First-principles data

We ran AM05 on siderite (FeCO3) (space group R-3c) and found that its magnetization M is 0.80 Bohr magnetons per atom.
We ran BLYP on manganese(II) iodide (space group No. 164) (remark: it relaxed far from the starting structure; in its own antiferromagnetic order) and found that its magnetization M is 0.00 Bohr magnetons per atom.
We ran LDA on L12 Pt3Cr and found that its magnetization M is 0.65 Bohr magnetons per atom. In the lab, Pt3Cr (Pm-3m) shows a net moment of 0.63 μB/atom (from the magnetisation, on an annealed alloy).
When 1T-NiTe2 (space group P-3m1) is calculated with r2SCAN+D4, the magnetization M is 0.00 Bohr magnetons per atom.
We ran r2SCAN+rVV10 on chromium(III) sulfate (space group No. 148) (remark: in its own antiferromagnetic order) and found that its magnetization M is 0.00 Bohr magnetons per atom.
We ran PBE on CeCoIn5 (space group P4/mmm) and found that its magnetization M is 0.13 Bohr magnetons per atom.
We ran r2SCANh on α-NiS (space group P63/mmc) (remark: in its own antiferromagnetic order) and found that its magnetization M is 0.00 Bohr magnetons per atom.
When K2FeGe3Se8 (space group P21) is calculated with PBE+U, the magnetization M is 0.00 Bohr magnetons per atom.
We ran BEEF-vdW on hexagonal Laves phase Os2Y and found that its magnetization M is 0.00 Bohr magnetons per atom.
When Cu2CoSnS4 (space group I-42m) is calculated with HSEsol (remark: in its own antiferromagnetic order), the magnetization M is 0.00 Bohr magnetons per atom.
We ran r2SCAN+rVV10 on EuIrGe3 (space group I4mm) (remark: in its own antiferromagnetic order) and found that its magnetization M is 0.00 Bohr magnetons per atom. In the lab, it shows a saturation moment per atom of 1.4 μB (single crystal, in a saturating field, high-field magnetization).
We ran PBE+D3 on FeBiBa2S5 (space group No. 62) (remark: in its own antiferromagnetic order) and found that its magnetization M is 0.00 Bohr magnetons per atom.
We ran HSE06 on CdI2-type vanadium(II) chloride (remark: in its own antiferromagnetic order) and found that its magnetization M is 0.00 Bohr magnetons per atom.
We ran HSE06+D3 on cubic Laves phase V2Hf (remark: in its own antiferromagnetic order) and found that its magnetization M is 0.00 Bohr magnetons per atom.
When L12 IrMn3 (space group No. 221) is calculated with PBEsol, the magnetization M is 0.28 Bohr magnetons per atom.
When Sn3Sc5 (space group No. 193) is calculated with r2SCAN+D4, the magnetization M is 0.00 Bohr magnetons per atom.
We ran vdW-DF-cx on rock-salt chromium nitride (remark: in its own antiferromagnetic order) and found that its magnetization M is 0.00 Bohr magnetons per atom.
We ran vdW-DF2 on L12 Pt3Sc (space group No. 221) and found that its magnetization M is 0.00 Bohr magnetons per atom.
When double perovskite barium nickel tungstate is calculated with optB88-vdW (remark: in its own antiferromagnetic order), the magnetization M is 0.00 Bohr magnetons per atom.
We ran HSEsol on Mn3Si (space group Fm-3m) and found that its magnetization M is 0.86 Bohr magnetons per atom.
When ferric selenite (space group No. 176) is calculated with LAK (remark: in its own antiferromagnetic order), the magnetization M is 0.00 Bohr magnetons per atom.
We ran r2SCAN+D4 on L12 Pt3Lu (space group No. 221) and found that its magnetization M is 0.00 Bohr magnetons per atom.
When chromium monosilicide (space group No. 198) is calculated with r2SCAN+rVV10, the magnetization M is 0.30 Bohr magnetons per atom.
We ran LDA on Al2Fe3Si4 (space group No. 63) and found that its magnetization M is 0.00 Bohr magnetons per atom.
When cubic Laves phase Zn2Hf is calculated with PBEsol, the magnetization M is 0.20 Bohr magnetons per atom.
When CdGdCsSe3 (space group No. 63) is calculated with optB86b-vdW (remark: in its own antiferromagnetic order), the magnetization M is 0.00 Bohr magnetons per atom.
We ran AM05 on dwornikite (NiSO4·H2O) (remark: in its own antiferromagnetic order) and found that its magnetization M is 0.00 Bohr magnetons per atom.
We ran rev-vdW-DF2 on niobium iron antimonide (space group No. 216) and found that its magnetization M is 0.00 Bohr magnetons per atom.
When A15 SnV3 (space group No. 223) is calculated with revPBE, the magnetization M is 0.00 Bohr magnetons per atom.
When B2 IrLu is calculated with HSE06+D3, the magnetization M is 0.00 Bohr magnetons per atom.
We ran AM05 on A15 GaCr3 and found that its magnetization M is 0.00 Bohr magnetons per atom.
We ran PBEsol on CeOs4P12 (space group Im-3) and found that its magnetization M is 0.00 Bohr magnetons per atom.